Computed values

CrAl4C4 [P63/mmc] was studied in DFT-r2SCAN, where its shear modulus equals 111 GPa and its Young's modulus equals 274 GPa.
Within DFT-r2SCAN, monoclinic Pb3P2O8 is found to have a shear modulus of 18 GPa and a Young's modulus of 47 GPa.
Within DFT-PBEsol, Ti2FeCoLa4Ge2N6 [P-4m2] is found to have a shear modulus of 68 GPa and a Young's modulus of 173 GPa.
NiMoO3 [P-1] was studied in r2SCAN+U, where its shear modulus equals 75 GPa and its Young's modulus equals 198 GPa.
Ga5Ni6Mg2 [Pm-3] was studied in DFT-r2SCAN, where its shear modulus equals 62 GPa and its Young's modulus equals 161 GPa.
FeCaO2 [P21/m] was studied in r2SCAN+U, where its shear modulus equals 69 GPa and its Young's modulus equals 175 GPa.
V7Tc7Ni3Al4B14 [Amm2] was studied in DFT-r2SCAN, where its shear modulus equals 175 GPa and its Young's modulus equals 430 GPa.
Within r2SCAN+U, NiZnBO4 [Pnma] is found to have a shear modulus of 82 GPa and a Young's modulus of 214 GPa.
Within DFT-r2SCAN, Cs2NaAlF6 [Fm-3m] is found to have a shear modulus of 18.4 GPa and a Young's modulus of 48.5 GPa.
Be23Si5N22 [Pmm2] was studied in DFT-r2SCAN, where its shear modulus equals 201 GPa and its Young's modulus equals 470 GPa.
Within DFT-r2SCAN, Mn3C [P6322] is found to have a shear modulus of 75 GPa and a Young's modulus of 174 GPa.
Within DFT-r2SCAN, GeS2 [P42/nmc] is found to have a shear modulus of 15 GPa and a Young's modulus of 39 GPa. In experiments on GeS2 (amorphous), the shear modulus is 8.9 GPa and the Young's modulus is 20 GPa.
Within DFT-r2SCAN, GaVTi2 [Fm-3m] is found to have a shear modulus of 58 GPa and a Young's modulus of 151 GPa.
Within DFT-r2SCAN, B1 CaO is found to have a shear modulus of 82 GPa and a Young's modulus of 200 GPa. Experimentally, it has a shear modulus of 76.1 GPa (lime, polycrystal, 298 K, 98% dense, ultrasonic interferometry) and a Young's modulus of 181 GPa (polycrystal, 273 K).
Within DFT-r2SCAN, Tc4W [I4/m] is found to have a shear modulus of 124 GPa and a Young's modulus of 329 GPa.
FeNb5O14 [C2/m] was studied in DFT-r2SCAN, where its shear modulus equals 51 GPa and its Young's modulus equals 137 GPa.
Within DFT-r2SCAN, MnCrTiC [P4/nmm] is found to have a shear modulus of 119 GPa and a Young's modulus of 271 GPa.
IrInFe2O6 [P-3m1] was studied in DFT-r2SCAN, where its shear modulus equals 74 GPa and its Young's modulus equals 197 GPa.
Pd3VS [Cc] was studied in DFT-r2SCAN, where its shear modulus equals 26 GPa and its Young's modulus equals 73 GPa.
Be3Ni8Mn2Th4Si3As4N4 [I4/mmm] was studied in DFT-r2SCAN, where its shear modulus equals 59 GPa and its Young's modulus equals 151 GPa.
Within DFT-r2SCAN, Co2Rb6O7 [P21/c] is found to have a shear modulus of 17 GPa and a Young's modulus of 44 GPa.
Within DFT-r2SCAN, Ge3MoO8 [C2/m] is found to have a shear modulus of 112 GPa and a Young's modulus of 292 GPa.
TaTi3ZrN5 [R3m] was studied in DFT-r2SCAN, where its shear modulus equals 195 GPa and its Young's modulus equals 479 GPa.
Within DFT-r2SCAN, Ni4Co5MgY2 [Cm] is found to have a shear modulus of 47 GPa and a Young's modulus of 127 GPa.
TiLa2O5 [Cmc21] was studied in DFT-r2SCAN, where its shear modulus equals 40 GPa and its Young's modulus equals 104 GPa.
GaAsSe [Pm] was studied in DFT-r2SCAN, where its shear modulus equals 21 GPa and its Young's modulus equals 51 GPa.
Within r2SCAN+U, K2Co3(P2O7)2·2H2O [P21/c] is found to have a shear modulus of 27 GPa and a Young's modulus of 72 GPa.
Ca2SnS4 [Fdd2] was studied in r2SCAN+rVV10, where its shear modulus equals 14 GPa and its Young's modulus equals 39 GPa.
AlMn2Sc [I4/mmm] was studied in DFT-r2SCAN, where its shear modulus equals 52 GPa and its Young's modulus equals 128 GPa.
Within DFT-r2SCAN, Ti3Fe4Ge [Im-3m] is found to have a shear modulus of 131 GPa and a Young's modulus of 327 GPa.
Within DFT-r2SCAN, alpha-WSi2 is found to have a shear modulus of 208 GPa and a Young's modulus of 482 GPa. Experimentally, it has a shear modulus of 204 GPa and a Young's modulus of 438 GPa (tetragonal).
Within DFT-r2SCAN, NO22Zr6S5F15 [P1] is found to have a shear modulus of 10 GPa and a Young's modulus of 26 GPa.